DFT results

compound & symmetry & system & functional & result \\
\hline
BiGdRa$_{2}$O$_{6}$ & No. 225 & pH: 7 & a Pourbaix diagram (r2SCAN, with tabulated energies of ions and oxides) & Pourbaix decomposition energy at pH 7 and 1.23 V 0.29 eV atom⁻¹; proportion of atoms other than O and H forming aqueous or gaseous species at 1.23 V and pH 7 75 %; Pilling–Bedworth ratio for the O-containing solids formed at pH 7 and 1.23 V 0.3 \\
AgNaF$_{3}$ & No. 9 & - & r2SCAN & largest atomic magnetic moment 0.51 Bohr magnetons; saturation magnetization 0.00 T; energy of the lowest non-ferromagnetic order relative to the ferromagnetic state -44 meV per magnetic atom \\
KCd2 & P6/mmm & - & r2SCAN & ΔE$_{f}$ -0.04 eV atom⁻¹ \\
Sb$_{2}$OS$_{2}$ & No. 2 & - & r2SCAN+D4 & average volume per atom 21.3 Å³/atom \\
Os$_{2}$PaSi$_{2}$ & No. 139 & - & r2SCAN & average volume per atom 16.6 Å³/atom \\
thortveitite-type Ca$_{2}$As$_{2}$O$_{7}$ & No. 12 & - & r2SCAN+rVV10 & rigidity modulus 38 GPa; modulus of elasticity 101 GPa \\
EuLiO$_{2}$ & No. 62 & - & r2SCAN & average volume per atom 13.1 Å³/atom \\
ScSCl & Pmmn & - & PBE & average volume per atom 27.2 Å³/atom \\
Nb$_{2}$LiSe$_{4}$ & No. 58 & - & r2SCAN+rVV10 & average volume per atom 20.2 Å³/atom \\
Mn$_{2}$Sb$_{2}$O$_{5}$ & No. 5 & - & r2SCAN+U & ΔE$_{f}$ -1.62 eV atom⁻¹ \\
CaNiRu2B2 & Cmmm & - & r2SCAN & net magnetization 0.00 μB/atom \\
RbI & No. 139 & - & PBE & net magnetization 0.00 μB/atom \\
AlCuMn$_{2}$Ti$_{2}$ & No. 12 & - & r2SCAN & net magnetization 0.62 μB/atom \\
SrLa2Nb2O9 & R32 & - & r2SCAN & density 6.34 g/cc; energy relative to competing phases 78 meV/atom; cohesive energy (E$_{coh}$) 6.76 eV atom⁻¹ \\
Fe$_{3}$NiO$_{5}$F & No. 4 & transition: Néel & r2SCAN+U linear response & molecular-field Néel point from a linear-response calculation 864 K; Weiss temperature from linear-response exchange parameters -771 K; magnon bandwidth from linear-response theory 109 meV; magnon velocity v$_{m}$ calculated by the linear-response method 30.6 km s⁻¹ \\
FeCsO$_{2}$ & No. 19 & - & r2SCAN+U & ΔE$_{f}$ -1.78 eV atom⁻¹ \\